{"formula": "MgZrRhIn", "sg": "F-43m, cubic", "xc": "r²SCAN", "unit-cell edge length a [Å]": 6.599, "crystallographic density D_x [g cm⁻³]": 7.702, "mean nearest-neighbour distance [Å]": 2.858, "minimum nearest-neighbour distance [Å]": 2.858}
{"formula": "BiSb3S6", "sg": "P21/m, monoclinic", "case": "substitutional As impurity at the Sb site (site 1 of 3), x_As = 8.33%", "xc": "HSE", "unit-cell edge length a [Å]": 11.68, "unit cell dimension b [Å]": 3.853, "cell length c [Å]": 12.05, "average nearest-neighbor distance at the 3-coordinate dopant site [Å]": 2.312, "ΔV/V (per-atom volumes) [%]": 1.377}
{"formula": "LaAsP", "sg": "P21/c", "xc": "r²SCAN", "unit-cell edge length a [Å]": 4.172, "unit cell dimension b [Å]": 6.859, "cell length c [Å]": 10.58, "cell angle beta (conventional cell) [deg]": 106.2}
{"formula": "wurtzite CdS", "sg": "P63mc", "observed": "a = 4.136, c = 6.714 Å", "xc": "HSE", "unit-cell edge length a [Å]": 4.170, "cell length c [Å]": 6.774}
{"formula": "Zr2Nb3Fe", "sg": "R-3m, rhombohedral", "case": "substitutional Ru impurity at the Fe site, 1 of 4 replaced", "xc": "r²SCAN", "unit-cell edge length a [Å]": 5.599, "cell length c [Å]": 12.44, "average nearest-neighbor distance at the 6-coordinate dopant site [Å]": 2.697, "ΔV/V (per-atom volumes) [%]": 0.881}
{"formula": "RhClI2", "case": "substitutional Se impurity at the I site in a sheet, 1 of 16 replaced", "xc": "HSE", "unit-cell edge length a [Å]": 6.696, "unit cell dimension b [Å]": 11.14, "height difference Δz between the highest and lowest atoms [Å]": 3.157, "average nearest-neighbor distance at the 2-coordinate dopant site [Å]": 2.386, "ΔA_atom/A_atom [%]": -0.771}
{"formula": "Mo3VSe5Te3", "sg": "Pm, monoclinic", "xc": "r2SCAN+D3(BJ)", "unit-cell edge length a [Å]": 5.874, "unit cell dimension b [Å]": 3.394, "cell length c [Å]": 13.43, "crystallographic density D_x [g cm⁻³]": 6.925, "mean nearest-neighbour distance [Å]": 2.552, "cell angle beta (conventional cell) [deg]": 90.36}
{"formula": "Ge2BiSbSe5", "sg": "Cm, monoclinic", "xc": "r²SCAN", "unit-cell edge length a [Å]": 12.87, "unit cell dimension b [Å]": 5.760, "cell length c [Å]": 9.090}
{"formula": "CsNaSe", "sg": "P4/nmm, tetragonal", "observed": "a = 4.99, c = 8.087 Å (diffraction)", "xc": "r²SCAN", "unit-cell edge length a [Å]": 4.989, "cell length c [Å]": 8.128}
{"formula": "GeSSe", "case": "isolated sheet", "xc": "r²SCAN", "unit-cell edge length a [Å]": 3.527, "unit cell dimension b [Å]": 3.635, "height difference Δz between the highest and lowest atoms [Å]": 2.915}
{"formula": "Ca8AuBi5", "sg": "I-4, tetragonal", "case": "substitutional Na impurity at the Ca site (site 1 of 2), x_Na = 6.25%", "xc": "r²SCAN", "unit-cell edge length a [Å]": 9.578, "cell length c [Å]": 9.603, "average nearest-neighbor distance at the 9-coordinate dopant site [Å]": 3.469, "ΔV/V (per-atom volumes) [%]": -0.186}
{"formula": "Ba2Nb2O7", "sg": "P21, monoclinic", "case": "substitutional Na impurity at the Ba site (12-fold site), 1 of 8 replaced", "xc": "r²SCAN", "unit-cell edge length a [Å]": 4.001, "unit cell dimension b [Å]": 6.038, "cell length c [Å]": 13.70, "ΔV/V (per-atom volumes) [%]": -0.673}
{"formula": "MgZnHfO4", "sg": "Imma, orthorhombic", "xc": "r²SCAN", "unit-cell edge length a [Å]": 6.005, "unit cell dimension b [Å]": 6.265, "cell length c [Å]": 8.649}
{"formula": "TaNbAsP", "sg": "P1, triclinic", "case": "substitutional Si impurity at the P site (next to 2 Nb and 4 Ta), 1 of 12 replaced", "xc": "r²SCAN", "unit-cell edge length a [Å]": 3.392, "unit cell dimension b [Å]": 3.398, "cell length c [Å]": 17.55, "average nearest-neighbor distance at the 6-coordinate dopant site [Å]": 2.586, "ΔV/V (per-atom volumes) [%]": 0.285}
{"formula": "Pd2GeO6", "sg": "C2/m, monoclinic", "xc": "r2SCAN+D3(BJ)", "unit-cell edge length a [Å]": 12.29, "unit cell dimension b [Å]": 2.971, "cell length c [Å]": 5.593, "crystallographic density D_x [g cm⁻³]": 6.254, "mean nearest-neighbour distance [Å]": 1.951, "cell angle beta (conventional cell) [deg]": 97.15}
{"formula": "LaRhNiAl2", "sg": "Cmme", "case": "Cu substituting for Rh, 1 in 6", "xc": "r²SCAN", "unit-cell edge length a [Å]": 6.005, "unit cell dimension b [Å]": 6.069, "cell length c [Å]": 9.940, "average nearest-neighbor distance at the 4-coordinate dopant site [Å]": 2.475, "ΔV/V (per-atom volumes) [%]": -0.247}
{"formula": "Rh7Co2", "sg": "P-31m, trigonal", "xc": "r²SCAN", "remark": "not the ground state", "unit-cell edge length a [Å]": 4.608, "cell length c [Å]": 6.518, "crystallographic density D_x [g cm⁻³]": 11.61, "mean nearest-neighbour distance [Å]": 2.622, "minimum nearest-neighbour distance [Å]": 2.621}
{"formula": "LaSe2 (lanthanum diselenide)", "sg": "Pma2, orthorhombic", "case": "substitutional Cl impurity at the Se site (site 1 of 4), 1 of 16 replaced", "xc": "r²SCAN", "unit-cell edge length a [Å]": 8.564, "unit cell dimension b [Å]": 4.310, "cell length c [Å]": 8.523, "average nearest-neighbor distance at the 5-coordinate dopant site [Å]": 3.201, "ΔV/V (per-atom volumes) [%]": -0.333}
{"formula": "BaYCuTe3", "sg": "Cmcm, orthorhombic", "case": "substitutional Zn impurity at the Cu site, x_Zn = 25%", "xc": "r²SCAN", "unit-cell edge length a [Å]": 4.427, "unit cell dimension b [Å]": 15.02, "cell length c [Å]": 11.46, "average nearest-neighbor distance at the 4-coordinate dopant site [Å]": 2.675, "ΔV/V (per-atom volumes) [%]": 0.651}
{"formula": "LiLaC2O6", "sg": "C2/c, monoclinic", "case": "substitutional Cl impurity at the O site (site 3 of 3), 1 of 24 replaced", "xc": "HSE", "unit-cell edge length a [Å]": 10.29, "unit cell dimension b [Å]": 8.172, "cell length c [Å]": 6.981, "mean separation between the doped site and its nearest neighbour (NN) [Å]": 2.424, "ΔV/V (per-atom volumes) [%]": 5.132}
{"formula": "Pd2Ge", "sg": "P31m", "case": "Sb substituting for Pd (11-fold site), 1 in 18", "xc": "r²SCAN", "unit-cell edge length a [Å]": 6.767, "cell length c [Å]": 3.520, "average nearest-neighbor distance at the 11-coordinate dopant site [Å]": 2.930, "ΔV/V (per-atom volumes) [%]": 2.961}
{"formula": "LiLa2FeO6", "sg": "R-3, rhombohedral", "case": "substitutional Br impurity at the Li site, 1 of 4 replaced", "xc": "r²SCAN", "remark": "not the ground state", "unit-cell edge length a [Å]": 5.544, "cell length c [Å]": 13.26, "average nearest-neighbor distance at the 6-coordinate dopant site [Å]": 1.965, "ΔV/V (per-atom volumes) [%]": 4.912}
{"formula": "MgZn5SSe5", "sg": "Cm, monoclinic", "xc": "r²SCAN", "unit-cell edge length a [Å]": 17.45, "unit cell dimension b [Å]": 4.001, "cell length c [Å]": 8.024}
{"formula": "RbTlCdSe2", "sg": "C2/m, monoclinic", "case": "substitutional Cl impurity at the Se site (3-fold site), 1 of 12 replaced", "xc": "r²SCAN", "unit-cell edge length a [Å]": 17.65, "unit cell dimension b [Å]": 4.421, "cell length c [Å]": 9.944, "average nearest-neighbor distance at the 3-coordinate dopant site [Å]": 2.960, "ΔV/V (per-atom volumes) [%]": -1.250}
{"formula": "YZrAs", "sg": "P4/nmm, tetragonal", "case": "substitutional Bi impurity at the As site, 1 of 8 replaced", "xc": "r²SCAN", "unit-cell edge length a [Å]": 4.152, "cell length c [Å]": 7.978, "average nearest-neighbor distance at the 9-coordinate dopant site [Å]": 3.090, "ΔV/V (per-atom volumes) [%]": 2.378}
{"formula": "LaInO3 (lanthanum indium oxide)", "sg": "P63/mmc, hexagonal", "case": "substitutional Ba impurity at the La site, 1 of 6 replaced", "xc": "r²SCAN", "unit-cell edge length a [Å]": 3.854, "cell length c [Å]": 12.47, "average nearest-neighbor distance at the 6-coordinate dopant site [Å]": 2.653, "ΔV/V (per-atom volumes) [%]": 2.114}
{"formula": "VSe (vanadium(II) selenide)", "sg": "Cmcm, orthorhombic", "case": "substitutional Pt impurity at the vanadium site, 1 of 16 replaced", "xc": "r²SCAN", "remark": "doubtful", "unit-cell edge length a [Å]": 3.848, "unit cell dimension b [Å]": 6.381, "cell length c [Å]": 6.021, "average nearest-neighbor distance at the 6-coordinate dopant site [Å]": 2.671, "ΔV/V (per-atom volumes) [%]": 0.161}
{"formula": "CaTiF6 (calcium fluorotitanate)", "sg": "R-3, rhombohedral", "case": "substitutional vanadium impurity at the Ti site, 1 of 4 replaced", "xc": "GGA-PBEsol", "unit-cell edge length a [Å]": 5.777, "cell length c [Å]": 14.25, "average nearest-neighbor distance at the 6-coordinate dopant site [Å]": 1.848, "ΔV/V (per-atom volumes) [%]": -0.256}
{"formula": "Y8GaGe3Te4", "sg": "R-3m, rhombohedral", "case": "substitutional Si impurity at the Ge site, 1 of 6 replaced", "xc": "r²SCAN", "unit-cell edge length a [Å]": 8.456, "cell length c [Å]": 21.49, "average nearest-neighbor distance at the 6-coordinate dopant site [Å]": 2.898, "ΔV/V (per-atom volumes) [%]": -0.112}
{"formula": "YbCuSb", "sg": "Cmc21, orthorhombic", "xc": "GGA-PBEsol", "unit-cell edge length a [Å]": 4.455, "unit cell dimension b [Å]": 7.724, "cell length c [Å]": 7.215}
{"formula": "PbCdSn2S4", "sg": "Pm", "case": "sheet, 1 layer", "xc": "r2SCAN+rVV10", "remark": "doubtful: a label or description may not fit the structure that was computed", "unit-cell edge length a [Å]": 4.070, "unit cell dimension b [Å]": 4.182}
{"formula": "MnFe2Al", "sg": "Fm-3m, cubic", "observed": "a = 5.816 Å (experiment)", "xc": "r²SCAN", "remark": "not the ground state", "unit-cell edge length a [Å]": 5.841}